Calculated properties

1. P2 Pd2 Sr1 [I4/mmm, #139]: PBEsol formation enthalpy -0.89 eV/atom
2. antifluorite K$_2$Te: PET-OMAD-S (machine-learned potential) (remark: without LO-TO splitting) highest Γ-point phonon frequency 108 1/cm
3. Ge1 Mg1 N2 [R$\bar{3}$m, #166]: PBEsol theoretical energy gap 2.37 eV; vs observed: Ge1 Mg1 N2 (Pna21): band gap = 4.28 eV (film, optical transmittance)
4. Cs1 K2 La3 S6 [C2/m, #12]: PBEsol formation enthalpy -1.90 eV/atom